Calculated properties

r²SCAN run on hexagonal Ca1 Sn1 Sr1 [P-62m] finished: V/N = 35.1 Å3/atom [measured: Ca1 Sn1 Sr1 (Pnma): volume = 35.12 Å³/atom (diffraction)]
r²SCAN run on Sr3Ni3Cu [Cmcm] finished: V_zz at the Cu nucleus = -4.50 ×10²¹ V/m², electric field gradient asymmetry η at the copper nucleus = 0.66, magnitude of the Cu quadrupole coupling constant = 24.0 MHz, Cu NQR frequency ν_NQR (highest line) = 12.8 MHz
r²SCAN run on monoclinic Al1 Cu1 La2 [P21/m] finished: hyperbolic window width = 0.00 eV, average interband dielectric loss factor ε″ over the 800–2500 nm band = 36
r2SCAN+rVV10 run on C20H14CdO10 [P-1] finished: electron band mass = 9.80 m0
r²SCAN run on orthorhombic Co1 Rh6 V2 [Fmmm] finished: fractional change in magnetic moment per fractional change in volume = 3.75, bulk modulus (K) = 247 GPa
r²SCAN run on orthorhombic Al2 Pd8 Sn1 [Immm] finished: average atomic basin volume of palladium from Bader analysis = 17.7 Å³, average atomic basin volume of aluminum from Bader analysis = 6.4 Å³, average atomic basin volume of tin from Bader analysis = 15.2 Å³
r²SCAN run on V2CrCo3 [Cmmm] finished: net spin moment = 0.00 μB/atom
r2SCAN shifted to the HSE06 gap run on Zn4AsNBr2 [I-4] finished: computed excess of the optical onset over the energy gap = 0.04 eV, direct absorption onset at α = 10 μm⁻¹ = 3.64 eV, direct optical absorption coefficient α at λ = 589 nm = 0.00 per μm, ideal solar cell efficiency for a 0.5 μm thick absorber with direct absorption only = 15.6 %
r²SCAN run on orthorhombic Pd4 Sb1 [Cmmm] finished: 4d-projected local density of states at the Fermi level per eV per palladium atom = 0.33, 5s-projected local density of states at the Fermi level per eV per antimony atom = 0.11, 5p-projected local density of states at the Fermi level per eV per antimony atom = 0.41
r²SCAN run on orthorhombic Mg3 Pt3 Sc1 [Cmmm] finished: V/N = 18.2 Å3/atom
r²SCAN run on cubic Cu1 Hf1 Mo1 Ti1 [F-43m] finished: number of 5d electrons per hafnium atom in filled states = 3.1, barycentre of the filled part of the Hf 5d band referenced to the Fermi energy = -2.28 eV, number of 3d electrons per titanium atom in filled states = 2.8, barycentre of the filled part of the Ti 3d band referenced to the Fermi energy = -1.69 eV, number of 4d electrons per molybdenum atom in filled states = 5.7, barycentre of the filled part of the Mo 4d band referenced to the Fermi energy = -1.72 eV
r2SCAN + SOC run on cubic Cd1 F8 Pb3 [Pm-3m] finished: energy separation between the VBM and the split-off band = 0.010 eV, spin-splitting energy ΔE (VB) = 0.00 meV, spin-splitting coefficient α_VB = 0.00 eV Å, spin splitting of the conduction band = 0.00 meV, conduction-band spin-splitting coefficient α = 0.00 eV Å
r2SCAN+rVV10 run on monoclinic Br8 Ga2 Ra1 [C2/m] finished: V/N = 34.4 Å3/atom
r2SCAN+rVV10 run on rhombohedral Cl1 Ir1 La2 [R-3m] finished: 5d-projected local density of states at the Fermi level per eV per lanthanum atom = 0.43, 4f-projected local density of states at the Fermi level per eV per lanthanum atom = 0.047, 5d-projected local density of states at the Fermi level per eV per iridium atom = 0.048, 3p-projected local density of states at the Fermi level per eV per chlorine atom = 0.016
r²SCAN run on Tb3CuAl3Ge2 [P-62m] finished: small-sphere absorption in water over the 400–700 nm range = 12 μm²/μm³, small-sphere absorption in water over the 700–1350 nm range = 3.4 μm²/μm³
r²SCAN run on orthorhombic Mo6 Nb1 V5 [Immm] finished: CIE 1976 lightness = 82, color coordinate a* = -2, b* (CIELAB color) = 3, C* = 3